Computed values

Task: estimate the r²SCAN-L result for Hf$_3$Pd$_2$Al$_3$ (P-62m) ([1-100] axis strained uniaxially by -3%).
Answer: N(E) within ~0.2 eV of E$_F$ 0.548 states/eV per atom, strain-induced change in total energy 4.633 meV per atom and σ (uniaxial, tension positive) -2.794 GPa

Task: estimate the LDA result for NbRu$_2$Al$_3$ (P4/mmm).
Answer: V/N 14.1 Å³/atom

Task: estimate the PET-MAD-S 1.6 (machine-learned potential) result for Ti$_2$Se (P6$_3$/mmc).
Answer: incompressibility 114 GPa

Task: estimate the MACE-MPA-0 (machine-learned potential) result for InGaMgO$_4$ (R3m).
Answer: enthalpy of formation -2.15 eV/atom

Q: What does HSE06 give for fergusonite YNbO$_4$ (C2/c) (biaxially strained by -0.75% in the (010) plane)?
A: The theoretical minimum direct band gap is 5.468 eV, the strain-induced change in total energy is 1.713 meV per atom and the average in-plane normal stress (+ tensile, − compressive) is -2.738 GPa.
In experiments on unstrained YNbO4 (C2/c), the band gap is 4.4 eV (transmittance).

Task: estimate the PBEsol result for ZnAlGaSe2Te2 (C2).
Answer: polycrystalline shear wave velocity 2.098 km/s and Debye temperature from elastic wave velocities 231.8 K

Q: What does PBEsol give for Mo$_3$Hg (Pm-3n) (remark: without LO-TO splitting)?
A: The maximum zone-center phonon frequency (no LO-TO splitting) is 212 1/cm.

Q: What does PBEsol give for Co$_3$Al$_4$ (I4/mmm) (biaxially strained by -0.75% in the (001) plane)?
A: The N(E) within ~0.2 eV of E$_F$ is 0.662 states/eV per atom, the spin polarisation in the vicinity of the Fermi level is -34.20 %, the maximum atom-resolved spin moment is 0.945 Bohr magnetons, the magnetocrystalline anisotropy K per atom (K > 0 for an easy axis) is -0.061 meV per atom, the magneto-crystalline anisotropy energy (MAE) per volume (positive values favour an easy axis) is -0.792 MJ/m³ and the orbital moment m$_{orb}$ of the most strongly magnetic element is 0.037 Bohr magnetons.